DFT results

[r2SCAN meta-GGA] SrPd9Sb2P3 (space group P6_3/mmc, no. 194): highest zone-centre line's slope with pressure = 5.96 cm⁻¹ per GPa, highest zone-centre line's Grüneisen parameter = 1.73, highest Raman-active line's slope with pressure = 5.96 cm⁻¹ per GPa, least Grüneisen parameter of a zone-centre line above 50 cm⁻¹ = 0.87, bulk modulus under hydrostatic pressure = 124 GPa, highest vibration at Γ, without the longitudinal shift = 427 cm⁻¹
[r2SCAN meta-GGA] scheelite-type CaZnF4: highest zone-centre line's slope with pressure = 3.86 cm⁻¹ per GPa, highest zone-centre line's Grüneisen parameter = 0.62, highest Raman-active line's slope with pressure = 3.86 cm⁻¹ per GPa, least Grüneisen parameter of a zone-centre line above 50 cm⁻¹ = -3.31, bulk modulus under hydrostatic pressure = 77 GPa, highest vibration at Γ, without the longitudinal shift = 481 cm⁻¹; vs measured: highest zone-centre phonon = 474 cm⁻¹ (scheelite, single crystal, 300 K, Raman scattering)
[r2SCAN meta-GGA] Mg2CdF6 (space group P-31m, no. 162): highest zone-centre line's slope with pressure = 7.42 cm⁻¹ per GPa, highest zone-centre line's Grüneisen parameter = 1.39, slope with pressure of the highest Raman-active line = 7.42 cm⁻¹ per GPa, least Grüneisen parameter of a zone-centre line above 50 cm⁻¹ = -2.77, bulk modulus under hydrostatic pressure = 89 GPa, highest vibration at Γ, without the longitudinal shift = 478 cm⁻¹
[r2SCAN meta-GGA] ZrPtSi (space group F-43m, no. 216): highest zone-centre line's slope with pressure = 3.10 cm⁻¹ per GPa, highest zone-centre line's Grüneisen parameter = 1.95, highest Raman-active line's slope with pressure = 3.10 cm⁻¹ per GPa, least Grüneisen parameter of a zone-centre line above 50 cm⁻¹ = 1.95, bulk modulus under hydrostatic pressure = 166 GPa, highest vibration at Γ, without the longitudinal shift = 264 cm⁻¹